How well do first-principles methods describe alpha-Gd2Si2O7?

Volume. Calculations give 12.33 Å³/atom with r²SCAN. Experiment gives 12.29 Å³/atom (diffraction).

Density. Calculations give 5.91 g/cm³ with r²SCAN. Measurements give 5820 kg/m³, or 5.82 g/cm³ (293 K).